{"formula": "trigonal Hg3Se2Te", "sg": "No. 156", "xc": "Stillinger-Weber (force field)", "remark": "without LO-TO splitting", "highest phonon wavenumber at q = 0 (without LO–TO splitting) [cm⁻¹]": 210}
{"formula": "W2SiGe3", "sg": "Cm", "xc": "PBEsol", "density [g/cm³]": 9.384, "mean nearest-neighbour distance [Å]": 2.468, "unit-cell edge length a [Å]": 13.14, "lattice parameter b [Å]": 2.746, "c-axis lattice parameter [Å]": 6.494, "β (conventional cell) [°]": 112.0}
{"formula": "Be3P2", "sg": "Ia-3", "xc": "PBEsol", "hole conductivity effective mass (directional harmonic mean) [m_0]": 0.252}
{"formula": "tetragonal HfCrFe2", "sg": "No. 123", "case": "-3.6% strain along [001], no Poisson relaxation", "xc": "PBE", "average DOS within approximately ±0.2 eV of the Fermi level [states/eV per atom]": 1.226, "mean carrier speed at the Fermi energy [10⁵ m/s]": 1.911, "E_strained − E_unstrained [meV/atom]": 19.24, "uniaxial stress (+ tensile, − compressive) [GPa]": -12.19}
{"formula": "Na2CuP", "sg": "Cmcm", "case": "-1.2% uniaxial strain along [100]", "xc": "PET-MAD-S 1.6 (machine-learned potential)", "E_strained − E_unstrained [meV/atom]": 0.568, "uniaxial stress (+ tensile, − compressive) [GPa]": -0.817}
{"formula": "orthorhombic ordered MoSe1.5Te0.5", "sg": "No. 44", "case": "under biaxial strain of +1.5% in the (010) plane", "xc": "rev-vdW-DF2", "hole conductivity effective mass (directional harmonic mean) [m_0]": 1.032, "E_strained − E_unstrained [meV/atom]": 5.453, "average in-plane stress (σxx + σyy)/2 (tensile > 0) [GPa]": 2.723}
{"formula": "trigonal elemental selenium", "sg": "No. 152", "case": "under biaxial strain of -2% in the (0001) plane", "measured": "unstrained Se (P3221): smallest direct gap 1.95 eV (at an unstated temperature)", "xc": "PBE+D3(BJ)", "calculated minimum direct energy gap [eV]": 0.283}
{"formula": "rhombohedral InGaPSb", "sg": "No. 160", "xc": "PET-OMAD-S (machine-learned potential)", "V/N [Å3/atom]": 26.9}
{"formula": "monoclinic GeCN2O", "sg": "No. 4", "case": "+2.25% [100]/[010] shear strain", "xc": "GLLB-SC", "calculated minimum direct energy gap [eV]": 6.074}
{"formula": "orthorhombic La3Ni4Si4", "sg": "No. 71", "xc": "PET-MAD-S 1.6 (machine-learned potential)", "V/N [Å3/atom]": 18.4}
{"formula": "cristobalite-type boron orthophosphate", "case": "under biaxial strain of +1.5% in the (001) plane", "measured": "unstrained BPO4 (I-4): volume 10.38 Å³/atom (diffraction)", "xc": "MACE-MPA-0+D3(BJ) (machine-learned potential)", "V/N [Å3/atom]": 10.8}
{"formula": "orthorhombic Pb2InPO6", "sg": "No. 25", "xc": "rev-vdW-DF2", "V/N [Å3/atom]": 13.7}